| Compound | Space group | System | Method | Remark | Result | expt. |
|---|---|---|---|---|---|---|
| H4La2Se | P-3m1 | - | r2SCAN meta-GGA | - | ε∞ (r2SCAN) 7.52 | - |
| Mn2Pd3(105) slab | I4/mmm | - | r2SCAN meta-GGA | - | r²SCAN adsorption energy of H -0.46 eV; r²SCAN adsorption energy of O -0.14 eV; E_ads(H) − E_ads(O) (r2SCAN) -0.33 eV | - |
| Cu2GaInS4(001) slab | I-42m | - | r2SCAN meta-GGA | on (001), C next to Cu, H to Cu and S | dissociation barrier of adsorbed CH4 (r2SCAN) 2.17 eV; activation barrier Ea for dissociative adsorption of CH4(g) calculated with the r2SCAN functional 2.098 eV; r²SCAN transition state energy for dissociative chemisorption of CH4 2.10 eV | - |
| two-layer pseudowollastonite (CaSiO3) | C2/c | - | r2SCAN meta-GGA | without LO-TO splitting | highest Γ-point phonon frequency 1171 cm^-1 | - |
| IrMn3Sc2 | C2/m | - | r2SCAN meta-GGA | the magnetic order is undecided | magnetic moment per atom 0.39 μB per atom | - |
| Ba2Ca3Mg2 | Cmmm | - | r2SCAN+rVV10 | - | volume per atom 42.0 Å³ per atom | - |
| Ir2SiTb2 | C2/c | - | r2SCAN meta-GGA | 4f moments left out | magnetic moment per atom 0.00 μB per atom | - |
| In2WO6 | P212121 | start: r²SCAN | GW (G0W0@r2SCAN) | - | calculated energy band gap 4.44 eV | - |
| Bi7F11O5 | C2 | - | r2SCAN meta-GGA | - | volume per atom 14.9 Å³ per atom | volume = 14.85 Å³/atom (293 K, diffraction) |
| Ag2GeHgSe2Te2 | C2 | - | QSGW | - | lowest direct quasiparticle bandgap at the QSGW level 0.80 eV | - |
| HfN4Zr2(001) slab | Pnma | - | r2SCAN meta-GGA | - | ionization potential (IP) 5.36 eV | - |
| Co5Fe | Cmmm | - | r2SCAN meta-GGA | - | weighted surface energy of the Wulff shape 2.57 J m⁻²; flatness of the equilibrium crystal shape 1.03; Wulff shape elongation 1.04; sphericity of the Wulff shape 0.95; formation energy of a 5 nm nanoparticle 0.158 eV/atom | - |
| HfN2Ta | Pbcm | neutral Vac_{N}, N-rich | r2SCAN meta-GGA | - | formation enthalpy 3.06 eV | - |
| AlGaP2 | P-4m2 | - | r2SCAN meta-GGA | - | shallow-donor binding energy in the hydrogenic effective-mass approximation 74.2 meV; effective donor Bohr radius aD 9.2 Å; total (electronic + ionic) dielectric constant ε0 for screening of a point charge 10.5 | - |
| Lu3O12Sb5 | I-43m | - | r2SCAN meta-GGA | - | volume per atom 15.2 Å³ per atom | - |
| 1T-Te2Zr | P-3m1 | - | rev-vdW-DF2 | - | magnetic moment per atom 0.00 μB per atom | - |